DFT results

GeO8SiSn2 (No. 44)
functional: r2SCAN+D3(BJ)-ATM
arithmetic mean of the Voigt and Reuss shear moduli: 109.8 GPa
Hill-averaged Young's modulus: 284.1 GPa

orthorhombic platinum monogermanide
functional: DFT-PBE
ΔE_f: -0.4 eV/atom
experiment: formation enthalpy -0.4705 eV/atom (direct synthesis calorimetry)

fluorite cadmium difluoride, (111) facet, 19.0 Å film
functional: DFT-PBE
ionization potential: 8.3 eV
experiment: CdF2 (Fm-3m): ionisation energy 11.7 eV (photoemission threshold, Ar-sputtered and annealed surface, UPS)

Ga8Se7S (P3m1)
functional: DFT (LDA)
ΔE_f: -0.6 eV/atom

Cs4NiPdSb4 (No. 12), (010) facet, 15.1 Å film
functional: DFT-PBE
remark: doubtful: it includes the strain energy of another functional's geometry
surface formation energy: 0.1 J/m2

HfZrN2 (P-6m2)
functional: DFT-PBE
cell volume per atom: 12 Å3/atom

MgSiO3 (magnesium metasilicate) (No. 12)
functional: DFT-PBE
cell volume per atom: 10 Å3/atom
experiment: MgSiO3 (Pbca): volume 10.42 Å³/atom (diffraction)

BrCY, 2D slab
functional: DFT-PBE
electron work function: 4.6 eV

α-PbO2-type SnO2 (Pbcn), (100) surface, 4.7 Å film
functional: MACE-MPA-0 (machine-learned potential)
surface formation energy: 1.4 J/m2

TeO3 (C2/m)
functional: PET-OMAD-S+D3(BJ) (machine-learned potential)
cell volume per atom: 14 Å3/atom
experiment: TeO3 (R-3c): volume 11.35 Å³/atom (diffraction)

CdPbTe2 (No. 166), Bi atom occupying a Cd lattice site (BiCd), 25% Bi
functional: DFT-PBE
length of lattice vector a: 4.514 Å
c-axis length: 22.23 Å
average nearest-neighbor distance at the 6-coordinate dopant site: 3.170 Å
ΔV_atom/V_atom: 2.382 %

La8O4SSe7 (No. 1)
functional: DFT-PBEsol
density: 6.206 g/cm³
mean nearest-neighbour (NN) spacing: 2.624 Å
length of lattice vector a: 7.349 Å
cell parameter along the b axis: 7.384 Å
c-axis length: 8.808 Å
Se–neighbour distance averaged over the 4 closest atoms: 3.026 Å

4H-stannic sulfide
functional: DFT (LDA)
cell volume per atom: 22 Å3/atom

Li2AlGaO4 (C2221)
functional: MACE-MPA-0 (machine-learned potential)
polycrystalline shear wave velocity: 3.884 km/s
Debye temperature from elastic constants: 572.9 K

KNiPS4 (No. 136), neutral Ni-site vacancy (VNi) (site 2 of 2), 28-atom cell, from the pure elements
functional: PET-OMat-S (machine-learned potential)
E_form: 2.0 eV

GaAlGeO5 (Pc)
functional: PBE+D3(BJ)
calculated width of the largest electronic gap close to E_F: 2.877 eV
calculated occupied-unoccupied gap: 2.877 eV

ilmenite-type lithium metaniobate, (0001) facet, 18.9 Å film
functional: DFT (r2SCAN)
conduction band minimum below the vacuum level: 2.6 eV
experiment: LiNbO3 (R3c): electron affinity 1.5 eV

ordered PdAs0.5P1.5 (No. 1)
functional: hybrid DFT (HSE06)
calculated band gap: 1.1 eV

As2Ga3P (No. 44), (010) facet, 5.9 Å film
functional: HSE06@PBE
calculated band gap: 1.0 eV

GaN6Sc4Y (No. 10), C atom occupying a N lattice site (CN) (site 2 of 4), 1 in 12
functional: DFT-PBEsol
length of lattice vector a: 5.536 Å
cell parameter along the b axis: 3.190 Å
c-axis length: 7.892 Å
average nearest-neighbor distance at the 6-coordinate dopant site: 2.264 Å
ΔV_atom/V_atom: 1.283 %

rutile ruthenia, Ga atom occupying a Ru lattice site (GaRu), 1 in 8
functional: MACE-MPA-0 (machine-learned potential)
energy of substitution: -1.2 eV

ScZnAlO4 (R3m), (11-20) surface, 6.4 Å film
functional: DFT-PBE
calculated band gap: 3.3 eV

ordered Al0.5In0.5N (No. 160)
functional: DFT (r2SCAN)
hole effective mass m_h* harmonically averaged over directions: 0.415 m_0
frequency of the highest optical mode at Γ in the computed cell: 732.5 cm⁻¹

Sb2SnTe4, 2D slab
functional: hybrid DFT (HSE06)
calculated width of the largest electronic gap close to E_F: 0.788 eV
calculated occupied-unoccupied gap: 0.788 eV